Relaxed structures from a DFT study of interstitial Na in MgO (Fm-3m)

They can include metastable forms, forms that only their symmetry keeps from distorting, and reference structures, such as a clean host or a free molecule. Many lattices were held, and may come from another functional.

A supercell with the defect (32 Mg, 1 Na and 32 O atoms, charge +1), relaxed in r2SCAN:
65
Lattice="0 8.3859 0 -8.3859 0 0 0 0 8.3859" pbc="T T T"
O -4.162 2.109 0.012
Mg -2.11 2.112 0.016
O -6.277 4.223 0.012
Mg -4.159 4.227 0.002
Mg -0.017 4.205 0.016
Mg -6.274 6.276 0.015
Mg -2.132 6.254 0.002
O -0.013 6.258 0.012
Mg -4.181 8.369 0.015
O -2.127 8.373 0.012
O -0.077 2.173 0.076
O -6.214 8.31 0.075
Mg -6.098 2.288 0.191
Mg -0.192 8.194 0.191
O -4.185 0.001 2.103
O -6.277 2.109 2.126
Mg -4.158 2.1 2.131
O -2.105 2.094 2.104
Mg -0.016 2.112 2.109
O -8.385 4.201 2.104
Mg -6.287 4.227 2.13
O -4.194 4.192 2.095
Mg -2.1 4.196 2.099
O -6.292 6.281 2.103
Mg -4.19 6.286 2.099
O -2.097 6.289 2.095
Mg -0.004 6.254 2.13
Mg -6.274 8.369 2.108
Mg -2.131 8.382 2.13
O -0.013 8.372 2.126
O -2.105 0.001 4.184
Mg -6.273 2.112 4.179
O -4.185 2.094 4.184
Mg -2.132 2.1 4.157
O -0.013 2.109 4.161
O -6.292 4.201 4.184
Mg -4.19 4.196 4.189
O -2.097 4.192 4.192
Mg -0.004 4.227 4.157
O -8.385 6.281 4.184
Mg -6.287 6.254 4.157
O -4.194 6.289 4.192
Mg -2.1 6.286 4.189
O -6.277 8.372 4.161
Mg -4.158 8.382 4.157
Mg -0.016 8.369 4.179
Mg -0.193 2.288 6.096
Mg -6.098 8.194 6.097
O -6.213 2.172 6.212
O -0.076 8.309 6.212
Mg -4.18 2.112 6.272
O -2.128 2.109 6.275
Mg -6.273 4.205 6.272
O -4.185 4.201 6.29
Mg -2.132 4.227 6.285
O -0.013 4.223 6.275
O -6.277 6.258 6.275
Mg -4.159 6.254 6.285
O -2.105 6.281 6.29
Mg -0.016 6.276 6.272
O -4.163 8.373 6.276
Mg -2.11 8.369 6.272
Na -7.339 1.05 7.336
O -2.105 4.201 8.383
O -4.185 6.281 8.383

A supercell with the defect (108 Mg, 1 Na and 108 O atoms, charge +1), relaxed in r2SCAN:
217
Lattice="0 12.5789 0 -12.5789 0 0 0 0 12.5789" pbc="T T T"
O -8.347 2.113 0.017
Mg -6.274 2.102 0.005
O -4.195 2.098 0.001
Mg -2.127 2.115 0.019
O -10.466 4.232 0.017
Mg -8.335 4.244 0.001
O -6.279 4.201 0.003
Mg -4.2 4.204 0.006
Mg -0.019 4.223 0.019
Mg -10.477 6.305 0.005
O -8.378 6.3 0.003
Mg -6.279 6.299 0.003
O -4.196 6.293 0.001
Mg -2.107 6.296 0.006
O -0.001 6.292 0.001
O -10.481 8.384 0.001
Mg -8.375 8.379 0.006
O -6.286 8.383 0.001
Mg -4.203 8.376 0.003
O -2.105 8.375 0.003
Mg -0.005 8.37 0.005
Mg -2.148 10.431 0.001
O -0.017 10.443 0.017
Mg -10.464 10.452 0.019
Mg -6.282 10.471 0.006
O -4.204 10.474 0.003
Mg -8.356 12.56 0.019
O -6.287 12.578 0.001
Mg -4.208 12.574 0.005
O -2.136 12.562 0.017
O -0.081 2.177 0.081
O -10.402 12.498 0.081
Mg -10.281 2.298 0.201
Mg -0.201 12.378 0.201
O -8.369 0.003 2.113
O -10.466 2.113 2.136
Mg -8.335 2.098 2.148
O -6.279 2.1 2.105
Mg -4.2 2.102 2.107
O -2.113 2.094 2.113
Mg -0.019 2.115 2.127
O -12.576 4.21 2.113
Mg -10.481 4.244 2.148
O -8.383 4.196 2.1
Mg -6.28 4.202 2.106
O -4.194 4.196 2.1
Mg -2.105 4.202 2.105
O -10.479 6.3 2.105
Mg -8.377 6.299 2.106
O -6.288 6.291 2.099
Mg -4.195 6.292 2.102
O -2.1 6.29 2.1
Mg -0.006 6.296 2.107
Mg -10.476 8.379 2.107
O -8.383 8.385 2.1
Mg -6.287 8.384 2.102
O -4.195 8.384 2.099
Mg -2.106 8.377 2.106
O -0.003 8.375 2.105
Mg -0.001 10.431 2.148
O -10.485 10.466 2.113
Mg -8.377 10.474 2.105
O -6.288 10.479 2.1
Mg -4.202 10.473 2.106
O -2.1 10.479 2.1
Mg -10.464 12.56 2.127
Mg -6.282 12.573 2.107
O -4.204 12.576 2.105
Mg -2.148 12.577 2.148
O -0.017 12.562 2.136
O -6.286 -0.001 4.196
Mg -10.477 2.102 4.208
O -8.378 2.1 4.204
Mg -6.279 2.099 4.203
O -4.196 2.098 4.196
Mg -2.107 2.102 4.2
O -0.001 2.098 4.195
O -10.479 4.201 4.204
Mg -8.377 4.202 4.202
O -6.288 4.195 4.195
Mg -4.195 4.198 4.195
O -2.1 4.196 4.194
Mg -0.006 4.204 4.2
Mg -10.479 6.299 4.203
O -8.383 6.291 4.195
Mg -6.287 6.292 4.196
O -4.194 6.29 4.194
Mg -2.102 6.292 4.195
O -0.001 6.293 4.196
O -10.481 8.383 4.196
Mg -8.381 8.384 4.195
O -6.288 8.385 4.194
Mg -4.196 8.383 4.196
O -2.099 8.384 4.195
Mg -0.003 8.376 4.203
Mg -10.476 10.471 4.2
O -8.383 10.479 4.194
Mg -6.287 10.477 4.195
O -4.195 10.48 4.195
Mg -2.106 10.473 4.202
O -0.003 10.474 4.204
O -10.481 12.578 4.195
Mg -8.375 12.573 4.2
Mg -4.203 12.576 4.203
O -2.105 12.576 4.204
Mg -0.005 12.574 4.208
O -4.196 -0.001 6.286
O -10.481 2.098 6.287
Mg -8.375 2.102 6.282
O -6.286 2.098 6.286
Mg -4.203 2.099 6.279
O -2.105 2.1 6.279
Mg -0.005 2.102 6.274
Mg -10.476 4.204 6.282
O -8.383 4.196 6.288
Mg -6.287 4.198 6.287
O -4.195 4.195 6.288
Mg -2.106 4.202 6.28
O -0.003 4.201 6.279
O -10.481 6.293 6.286
Mg -8.381 6.292 6.287
O -6.288 6.29 6.288
Mg -4.196 6.292 6.287
O -2.099 6.291 6.288
Mg -0.003 6.299 6.279
Mg -10.479 8.376 6.279
O -8.383 8.384 6.288
Mg -6.287 8.383 6.287
O -4.194 8.385 6.288
Mg -2.102 8.384 6.287
O -0.001 8.383 6.286
O -10.479 10.474 6.279
Mg -8.377 10.473 6.28
O -6.288 10.48 6.288
Mg -4.195 10.477 6.287
O -2.1 10.479 6.288
Mg -0.006 10.471 6.282
Mg -10.477 12.574 6.274
O -8.378 12.576 6.279
Mg -6.279 12.576 6.279
Mg -2.107 12.573 6.282
O -0.001 12.578 6.287
Mg -2.148 2.098 8.335
O -0.017 2.113 8.347
Mg -0.001 4.244 8.335
Mg -10.481 10.431 8.335
O -10.466 12.562 8.347
Mg -8.335 12.577 8.335
O -2.113 0.003 8.369
Mg -10.464 2.115 8.356
O -8.369 2.094 8.369
Mg -6.282 2.102 8.375
O -4.204 2.1 8.378
O -10.485 4.21 8.369
Mg -8.377 4.202 8.377
O -6.288 4.196 8.383
Mg -4.202 4.202 8.377
O -2.1 4.196 8.383
Mg -10.476 6.296 8.375
O -8.383 6.29 8.383
Mg -6.287 6.292 8.381
O -4.195 6.291 8.383
Mg -2.106 6.299 8.377
O -0.003 6.3 8.378
O -10.479 8.375 8.378
Mg -8.377 8.377 8.377
O -6.288 8.384 8.383
Mg -4.195 8.384 8.381
O -2.1 8.385 8.383
Mg -0.006 8.379 8.375
O -12.576 10.466 8.369
O -8.383 10.479 8.383
Mg -6.28 10.473 8.377
O -4.194 10.479 8.383
Mg -2.105 10.474 8.377
O -6.279 12.576 8.378
Mg -4.2 12.573 8.375
Mg -0.019 12.56 8.356
Mg -0.201 2.298 10.281
Mg -10.281 12.378 10.281
O -10.402 2.177 10.402
O -0.081 12.498 10.402
Mg -8.356 2.115 10.464
O -6.287 2.098 10.481
Mg -4.208 2.102 10.477
O -2.136 2.113 10.466
Mg -10.464 4.223 10.464
O -8.369 4.21 10.485
Mg -6.282 4.204 10.476
O -4.204 4.201 10.479
Mg -2.148 4.244 10.481
O -0.017 4.232 10.466
O -10.481 6.292 10.481
Mg -8.375 6.296 10.476
O -6.286 6.293 10.481
Mg -4.203 6.299 10.479
O -2.105 6.3 10.479
Mg -0.005 6.305 10.477
Mg -10.477 8.37 10.477
O -8.378 8.375 10.479
Mg -6.279 8.376 10.479
O -4.196 8.383 10.481
Mg -2.107 8.379 10.476
O -0.001 8.384 10.481
O -10.466 10.443 10.466
Mg -8.335 10.431 10.481
O -6.279 10.474 10.479
Mg -4.2 10.471 10.476
O -2.113 10.466 10.485
Mg -0.019 10.452 10.464
O -8.347 12.562 10.466
Mg -6.274 12.574 10.477
O -4.195 12.578 10.481
Mg -2.127 12.56 10.464
Na -11.531 1.048 11.531
O -2.113 4.21 12.576
O -8.369 10.466 12.576

A supercell with the defect (32 Mg, 1 Na and 32 O atoms, charge +1), relaxed in HSE06 with r2SCAN's correction to the forces for the k-mesh:
65
Lattice="0 8.3936 0 -8.3936 0 0 0 0 8.3936" pbc="T T T"
O -4.166 2.111 0.012
Mg -2.111 2.114 0.015
O -6.282 4.228 0.012
Mg -4.161 4.233 0.002
Mg -0.017 4.208 0.015
Mg -6.28 6.283 0.015
Mg -2.135 6.258 0.003
O -0.013 6.263 0.012
Mg -4.185 8.377 0.015
O -2.13 8.38 0.012
O -0.08 2.177 0.078
O -6.217 8.315 0.077
Mg -6.098 2.296 0.196
Mg -0.197 8.196 0.195
O -4.189 0.001 2.106
O -6.282 2.111 2.129
Mg -4.161 2.101 2.134
O -2.107 2.096 2.106
Mg -0.017 2.114 2.109
O -8.392 4.205 2.106
Mg -6.292 4.233 2.134
O -4.197 4.196 2.097
Mg -2.102 4.2 2.101
O -6.297 6.286 2.106
Mg -4.194 6.291 2.101
O -2.099 6.295 2.097
Mg -0.004 6.258 2.134
Mg -6.28 8.377 2.109
Mg -2.135 8.39 2.134
O -0.013 8.38 2.128
O -2.107 0.001 4.188
Mg -6.279 2.114 4.184
O -4.189 2.096 4.187
Mg -2.135 2.101 4.159
O -0.013 2.111 4.164
O -6.297 4.205 4.187
Mg -4.194 4.2 4.193
O -2.099 4.196 4.196
Mg -0.004 4.233 4.159
O -8.392 6.287 4.188
Mg -6.292 6.258 4.159
O -4.197 6.295 4.196
Mg -2.102 6.291 4.193
O -6.283 8.38 4.165
Mg -4.161 8.39 4.16
Mg -0.016 8.377 4.184
Mg -0.197 2.294 6.097
Mg -6.1 8.197 6.098
O -6.217 2.176 6.216
O -0.078 8.316 6.217
Mg -4.185 2.114 6.278
O -2.13 2.111 6.281
Mg -6.28 4.208 6.278
O -4.189 4.205 6.296
Mg -2.135 4.233 6.291
O -0.013 4.227 6.281
O -6.283 6.264 6.281
Mg -4.161 6.258 6.291
O -2.107 6.287 6.296
Mg -0.016 6.283 6.278
O -4.166 8.38 6.281
Mg -2.111 8.377 6.278
Na -7.344 1.051 7.345
O -2.107 4.205 8.391
O -4.189 6.286 8.391

A supercell with the defect (32 Mg, 1 Na and 32 O atoms, charge +1), relaxed in PBEsol with r2SCAN's correction to the forces for the k-mesh:
65
Lattice="0 8.4158 0 -8.4158 0 0 0 0 8.4158" pbc="T T T"
O -4.174 2.117 0.012
Mg -2.116 2.119 0.014
O -6.299 4.241 0.012
Mg -4.171 4.244 0.002
Mg -0.016 4.219 0.014
Mg -6.297 6.3 0.014
Mg -2.141 6.275 0.002
O -0.013 6.277 0.012
Mg -4.197 8.4 0.014
O -2.138 8.402 0.012
O -0.08 2.183 0.078
O -6.234 8.337 0.077
Mg -6.112 2.303 0.198
Mg -0.2 8.216 0.198
O -4.201 0.002 2.11
O -6.299 2.117 2.137
Mg -4.171 2.107 2.14
O -2.112 2.101 2.111
Mg -0.016 2.119 2.114
O -8.414 4.215 2.111
Mg -6.309 4.244 2.14
O -4.209 4.207 2.103
Mg -2.107 4.21 2.106
O -6.314 6.304 2.11
Mg -4.206 6.309 2.106
O -2.104 6.312 2.103
Mg -0.004 6.275 2.14
Mg -6.297 8.4 2.114
Mg -2.141 8.412 2.14
O -0.013 8.402 2.137
O -2.112 0.002 4.2
Mg -6.297 2.119 4.196
O -4.201 2.101 4.199
Mg -2.141 2.107 4.17
O -0.013 2.116 4.173
O -6.314 4.215 4.199
Mg -4.206 4.21 4.204
O -2.104 4.207 4.207
Mg -0.004 4.244 4.17
O -8.414 6.304 4.2
Mg -6.309 6.275 4.17
O -4.209 6.312 4.207
Mg -2.107 6.309 4.204
O -6.299 8.402 4.173
Mg -4.172 8.412 4.17
Mg -0.015 8.4 4.196
Mg -0.199 2.302 6.112
Mg -6.115 8.218 6.113
O -6.234 2.182 6.233
O -0.078 8.338 6.233
Mg -4.197 2.118 6.296
O -2.138 2.116 6.298
Mg -6.297 4.219 6.296
O -4.201 4.215 6.313
Mg -2.141 4.244 6.307
O -0.013 4.241 6.298
O -6.299 6.278 6.298
Mg -4.172 6.275 6.307
O -2.112 6.304 6.313
Mg -0.015 6.3 6.296
O -4.175 8.402 6.298
Mg -2.115 8.4 6.296
Na -7.364 1.053 7.366
O -2.112 4.215 8.413
O -4.201 6.304 8.413
